Computed values

Calculations on NdZnSbO (space group P4/nmm) (biaxial ε∥ = +0.75%, (001) plane) with MACE-MPA-0 (machine-learned potential) yield a volume of 21.2 Å³/atom.
Calculations on HfNiSi₂ (space group P4/mmm) with MACE-MPA-0 (machine-learned potential) yield a volume of 14.1 Å³/atom.
Calculations on Ba3Sn2TiO9 (space group P4/mmm) with MACE-MPA-0 (machine-learned potential) yield a lowest optical phonon at the zone centre (negative if imaginary) of -276.7 cm⁻¹.
With PBEsol, we obtain for MgZn2S2Se (space group P3m1) (at 2 GPa) a volume of 20.8 Å³/atom.
With PBE0@PBE, we obtain for SiGe (space group C2/m) (-1.5% biaxial strain in the (100) plane) a calculated band gap of 1.50 eV. In the lab, Si0.5Ge0.5 (alloy, amorphous) shows an optical gap of 1.43 eV (film, hydrogenated a-Si,Ge:H, about 50 at.% Ge, magnetron sputtered, Tauc plot).
With LDA, we obtain for ZnSnO₂ (space group P4/nmm) a volume of 16.2 Å³/atom.
Calculations on NaInB₂C₂ (space group P3̄m1) (at 3 gigapascals) with PBEsol yield a calculated band gap of 0.00 eV.
Calculations on simple cubic Se with revPBE+D3(BJ) yield a volume of 21.3 Å³/atom. In experiments on Se (P21/c), the volume is 29.25 Å³/atom (150 K, diffraction).
With PBE, we obtain for L10 CuNi (space group P4/mmm) (+1% uniaxial strain along [100]) (remark: doubtful) a density of states within about 0.2 eV of the Fermi level of 1.256 states/eV per atom.
Calculations on Pt3NiGe2Si2 (space group Pm) with r²SCAN yield a volume of 15.0 Å³/atom.
Calculations on IrPt₇ (space group Cmmm) ((001) biaxial strain, ε∥ = -1.5%, ε⊥ = 0) with r²SCAN yield a density of states within about 0.2 eV of the Fermi level of 1.496 states/eV per atom.
Calculations on Sn₃GeSi₂N₈ (space group Pm) (biaxial ε∥ = -1%, (001) plane) with PBE yield an energy relative to the unstrained cell of 2.138 meV/atom and a mean in-plane stress, positive in tension of -2.340 GPa.